Computed values

Sr₃Si₂ in No. 96
functional: r2SCAN meta-GGA
ΔEf: -0.5 eV per atom

Ti₂SiN in No. 194
functional: r²SCAN, for its lowest face
surface energy: 1.63 J/m2
electron work function: 3.60 eV

Bi₄Sr₁₀O₃ in No. 139, (0 0 1)-oriented surface
functional: r2SCAN meta-GGA
E_surf: 0.1 J/m2

MgBaO₂ in No. 62, (0 0 1)-oriented surface
functional: the study of adsorption in HSE06+D4 (starting from r²SCAN's structures)
adsorption energy of fluorine from HSE06 with the D4 dispersion correction: 0.198 eV

FeAu3In20Se32 in C2
functional: r²SCAN+rVV10
remark: the magnetic order is undecided
magnetic moment per atom: 0.1 μB per atom

AgHoBaS₃ in No. 12, (1 1 2̄)-oriented surface
functional: r²SCAN+rVV10
E_surf: 0.7 J/m2

Ti4MoIr3 in I4/mmm
functional: r2SCAN meta-GGA
compression modulus: 231 GPa

Ca7SnGe16O40 in Cm
functional: r²SCANh
calculated Eg (with SOC): 2.32 eV
crystallographic density Dx: 5.27 g/cm³
formation energy with respect to competing phases: 26 meV/atom

pyrophanite (TiMnO₃) in No. 148
functional: r²SCAN+U
remark: without LO-TO splitting
maximum zone-center phonon frequency (no LO-TO splitting): 676 cm-1
measured: highest zone-centre phonon 684 cm⁻¹ (ilmenite, ceramic, 300 K, Raman spectroscopy)

Sn₂Al₂Ca₂O₉ in No. 60
functional: r2SCAN meta-GGA
compression modulus: 133 GPa

Al₂CdAu₇ in No. 4, (1 0 1)-oriented surface
functional: r2SCAN meta-GGA
E_surf: 0.7 J/m2

KSbSe₂ in No. 2
functional: HSE06 hybrid DFT
calculated direct band gap: 2.10 eV
calculated Eg (with SOC): 2.02 eV

TiMg₁₆Sr₇O₂₄ in No. 42
functional: r2SCAN meta-GGA
ΔEf: -2.8 eV per atom

Ba4Bi2O in I4/mmm
functional: r²SCAN+rVV10
crystallographic density Dx: 6.33 g/cm³
formation energy with respect to competing phases: -56 meV/atom
cohesive energy: 4.13 eV per atom

ZrLa₂S₅ in No. 62
functional: r2SCAN meta-GGA
compression modulus: 79 GPa

AlSr₃As₃ in No. 64
functional: HSE06 hybrid DFT
calculated bandgap energy: 1.6 eV